tetragonal Ba2CaMoO6 [I4/m]
functional: GGA-PBEsol
average volume per atom: 14.4 Å^3/atom
lab value: Ba2CaMoO6 (Fm-3m): volume = 14.71 Å³/atom (diffraction)

rhombohedral CoNi3Pt4 [R-3m]
functional: r2SCAN meta-GGA
average volume per atom: 13.4 Å^3/atom

monoclinic Na3CoH6 [P21/c]
functional: GGA-PBE
average volume per atom: 10.1 Å^3/atom

CuFeCr4S8 [F-43m]
functional: r2SCAN meta-GGA
average volume per atom: 17.4 Å^3/atom
lab value: volume = 17.36 Å³/atom (diffraction)

monoclinic Cs2ZnSiS4 [C2]
functional: r2SCAN+rVV10
average volume per atom: 29.5 Å^3/atom

LaAlGe [I41md]
functional: GGA-PBEsol
average volume per atom: 22.8 Å^3/atom
lab value: volume = 23.23 Å³/atom (diffraction)

monoclinic KNaO [C2/c]
functional: HSE06 hybrid DFT
average volume per atom: 19.0 Å^3/atom

LiBH4 [Cc]
functional: GGA-PBE
average volume per atom: 8.5 Å^3/atom

CuBrCl5 [P-1]
functional: r2SCAN+rVV10
average volume per atom: 27.6 Å^3/atom

monoclinic BeSiO3 [Cc], non-spin-polarized
functional: r2SCAN meta-GGA
average volume per atom: 11.8 Å^3/atom

trigonal Co2ZrSe2I4 [P-3m1]
functional: r2SCAN+rVV10
average volume per atom: 28.7 Å^3/atom

orthorhombic Li2Mg3Mn2N4 [Pmm2]
functional: r2SCAN meta-GGA
average volume per atom: 11.5 Å^3/atom

hexagonal Na3CeCl7 [P63mc], non-spin-polarized
functional: r2SCAN+rVV10
average volume per atom: 24.6 Å^3/atom

orthorhombic SiP2H2 [Fdd2]
functional: r2SCAN meta-GGA
average volume per atom: 16.3 Å^3/atom

tetragonal TlBI4 [I41/amd]
functional: r2SCAN meta-GGA
average volume per atom: 42.4 Å^3/atom

monoclinic Cs3PbF5 [Pm]
functional: r2SCAN meta-GGA
average volume per atom: 24.7 Å^3/atom